DFT results

| formula | space group | case | measured | theory | remark | result |
|---|---|---|---|---|---|---|
| AlGa2N3 | Fmm2 | two-dimensional structure, thickness 1 layer | AlGa2N3 (alloy, P63mc): band gap 4.09 eV (film, photoluminescence peak) | PBEsol0 | - | calculated E_g (direct) 4.580 eV |
| Pb2Si3Ge | P-6m2 | - | - | PBE | - | enthalpy of formation 0.36 eV per atom |
| Ba4ScSbTa2O12 | P4/mmm | - | - | PBEsol | doubtful: the cell and its end members may not have kept one structure | ΔH_mix relative to Ba2ScTaO6 (P4/mmm) and Ba2SbTaO6 (P4/mmm) 11.50 meV atom⁻¹ |
| Cd2H3F | Pn-3m | - | - | r2SCAN | - | enthalpy of formation -0.25 eV per atom |
| FeCoSi4(11-20) surface | R-3m | film thickness 3.8 Å | - | PBEsol | doubtful: it includes the strain energy of another functional's geometry | specific surface energy 1.81 J/m2 |
| ScGeSbTe4 | - | neutral tellurium antisite on the scandium site in a sheet, supercell size: 28 atoms | - | vdW-DF | doubtful | vacuum work function 5.00 eV |
| Hg4ZnSeTe4(11-20) surface | R3m | film thickness 6.7 Å | - | LDA | - | ionisation energy 5.17 eV |
| Sc3Zn2InO8 | Cm | neutral oxygen vacancy (site 5 of 8), 28-atom cell, μ_i = μ_i(pure element) | - | r2SCAN | doubtful: it includes the strain energy of another functional's geometry | E_f 4.63 eV |
| RbLaRu2O6 | P4/mmm | neutral O vacancy (site 1 of 3), 30-atom cell | - | PBE | - | average outward breathing displacement of the defect's nearest neighbours -0.052 Å; largest atomic shift in the host crystal 0.136 Å |
| SiGe | R-3m | - | Si0.5Ge0.5 (alloy, amorphous): optical gap 1.45 eV (film, hydrogenated a-Si,Ge:H, about 50 at.% Ge, glow discharge, Tauc plot) | PBEsol | - | calculated energy band gap 0.33 eV |
| GeAlAsSe(110) surface | P4/mmm | film thickness 16.4 Å | - | PBE | - | vacuum work function 4.11 eV |
| Pb3C2Ge | P3m1 | - | - | WC | - | DOS within ~0.2 eV of E_F 0.235 states/eV per atom |